Computed values

compound, symmetry, case, theory, result, measured
Be2 Co3 Si1, P-3m1, "(10-11) face, spin-restricted", DFT-r2SCAN, work function 4.69 eV, -
Ag3 O6 Pb1 Zn2, C2/m, (010) face, DFT-r2SCAN, work function 5.90 eV, -
Ge1 S4 Zn2, I-42m, -, DFT-r2SCAN, volume 21.2 Å³ per atom, -
LiNiVO4 (lithium nickel vanadate), Imma, -, r2SCAN+U, largest atomic moment 1.68 μB; magnetisation 0.00 T; lead of parallel spins over the best other order -3 meV per magnetic atom, -
Hg1 K2 Se2, C2/m, -, r2SCAN+rVV10, density 4.27 g/cm³; energy above competing phases 19 meV/atom; cohesive energy 2.58 eV/atom, -
Mn11Pd21, P4/mmm, (100) surface, DFT-r2SCAN, surface energy 1.65 J/m², -
Al1 Li1 Se2 Si1 Te2, C2, start: r²SCAN, GW (G₀W₀@r2SCAN), calculated band gap 3.38 eV, -
Pt3 Rh4 S2 Se11, P3, -, r2SCAN+rVV10, density 8.13 g/cm³; cohesive energy 4.32 eV/atom; states at Fermi level 0.331 per eV per atom, -
NaLa3Tl4, Im-3m, -, DFT-r2SCAN, formation energy -0.45 eV per atom, -
BaMg2CdGa2Ge2O10F2, C2, carriers: electrons, "HSE06 with spin-orbit coupling where it matters, at 300 K", density-of-states mass of the electrons in HSE06 0.40 mₑ, -
ZrTiO4 (zirconium titanate), P2/c, -, DFT-r2SCAN, bulk modulus 192 GPa, "ZrTiO4 (columbite-type (alpha-PbO2), disordered cations, Pbcn): bulk modulus = 144 GPa (ceramic, 300 K, high-pressure x-ray diffraction)"
La3Ga5O12 (lanthanum gallium garnet), Ia-3d, -, DFT-r2SCAN, magnetic moment 0.00 μB per atom, -
B6 Ta5, Cmmm, (111) face, DFT-r2SCAN, work function 4.33 eV, -
B2 Ce1, P6/mmm, -, DFT-r2SCAN, volume 12.3 Å³ per atom, -
La1 P1 Pd1 Rh1, Cmcm, -, DFT-PBEsol, shear modulus 53 GPa; Young's modulus 141 GPa, -
monoclinic lanthanum tantalate, -, -, DFT-r2SCAN, formation energy -3.53 eV per atom, -